First-principles data

Compound & Space group & System & Functional & Remark & Result & lab value \\
\hline
TiWO5 & I4mm & at 3 GPa & vdW-DF-cx & - & volume 17 Å³/atom & - \\
Fe2MnPd2Ni3 & Pmm2, #25 & - & DFT-LDA & not the ground state & density of states within about 0.2 eV of the Fermi level 0.966 states/eV per atom; spin polarisation near the Fermi level -64.49 %; largest spin moment on one atom 3.610 μB & - \\
fluorite CdF2 & - & uniaxial strain ε = -1.5% along [110] & vdW-DF-C09 & - & mean electron effective mass 0.36 m_e & unstrained CdF2 (Fm-3m): electron mass 0.4 m_e \\
Mg6SeSTe4 & P3, #143 & - & SevenNet-l3i5 (machine-learned potential) & - & volume 31 Å³/atom & - \\
Ti2CuAl3 & Cm, #8 & under biaxial strain of -0.75% in the (010) plane & DFT (PBE) & - & volume 15 Å³/atom & - \\
GeBi3SbTe7 & P3m1, #156 & under biaxial strain of -1.2% in the (0001) plane & r²SCAN+rVV10 & - & strain normal to the (0001) plane 1.295 % & - \\
W2IrCu & Pmm2, #25 & - & DFT (PBE) & without LO-TO splitting & highest zone-center phonon frequency 223 cm-1 & - \\
WReO6 & P4/mmm & started as Pmm2 & DFT (PBEsol) & - & volume 14 Å³/atom & - \\
B2 RuAl & Pm-3m & +1.6% uniaxial strain along [001], other dimensions held & PET-MAD-S 1.6 (machine-learned potential) & - & lowest optical phonon at the zone centre (negative if imaginary) 308.8 cm⁻¹ & - \\
YPdIn & F-43m & - & DFT (PBE) & - & bulk modulus 73 GPa & - \\
BaFeF4 & Cmc2_1, #36 & ferromagnetic configuration & WC & - & volume 15 Å³/atom & BaFeF4 (Cmc21): volume 15.33 Å³/atom (diffraction) \\
AuZnH2 & P4/mmm & - & PET-OMAD-S (machine-learned potential) & doubtful: it relaxed to a cell whose proportions differ from the given one's by over 8% & shear modulus (Hill average) 20.69 GPa; Young's modulus (Hill average) 55.23 GPa; elastic constant C11 138.2 GPa; elastic constant C12 52.49 GPa; elastic constant C13 34.78 GPa; elastic constant C33 51.57 GPa & - \\